rhombohedral Pb2CdSnS4 [No. 160]; PBEsol (remark: doubtful); electron band mass 0.16 m0
BaAg2SiS3Se [Cmc21]; PBEsol; atomic volume 22.9 Å^3/atom
CClN [I4mm], at 6 GPa; vdW-DF3-opt2; atomic volume 16.5 Å^3/atom; vs experiment: CClN (Pmmn) at ambient pressure: volume 21.63 Å³/atom (diffraction)
tetragonal Ba3GeTe4 [No. 123]; TASK; theoretical band gap Eg 1.63 eV
tetragonal YIr2Ge2 [No. 129]; r²SCAN; atomic volume 17.7 Å^3/atom
monoclinic IrPt2PdSi4 [No. 6], uniaxial strain ε = -1.6% along [001]; PBEsol; atomic volume 14.5 Å^3/atom
YAgO2 [R-3m]; PBEsol (remark: doubtful); directionally averaged hole effective mass (harmonic mean) 0.761 m0
rhombohedral Hf3Ru4Sb [No. 166]; vdW-DF; theoretical band gap Eg 0.00 eV
hexagonal Ni3InSn2 [No. 191]; r²SCAN; density of states within about 0.2 eV of the Fermi energy 0.348 states/eV per atom
CaSnS2 [P4/mmm]; vdW-DF-cx; atomic volume 23.8 Å^3/atom
tetragonal Mn4NiIn5 [No. 123]; LDA; density of states within about 0.2 eV of the Fermi energy 0.779 states/eV per atom; spin polarization P close to the Fermi level -36.81 %; max. atomic spin moment ms 3.169 Bohr magnetons
triclinic CaLa3Ni2Si2 [No. 1]; r²SCAN; formation energy from the elements -0.54 eV atom⁻¹
CdZrSi2O7 [C2]; LAK; atomic volume 12.6 Å^3/atom
tetragonal LiTiZr2O6 [No. 87], lattice fixed to that of LiTiPb2O6; r2SCAN+SOC; net magnetic moment μ 0.10 μ_B/atom
orthorhombic C3H5N3O8 [No. 36], P = 8 GPa; rVV10; theoretical direct gap Eg,dir 3.342 eV
orthorhombic TaTi2C [No. 65]; MS2; optical reflectivity at a wavelength of 589 nm 51.72 %; index of refraction n for 589 nm light 3.155; k at 589 nm 2.979; index of refraction n for 193 nm light 1.650; k at 193 nm 2.261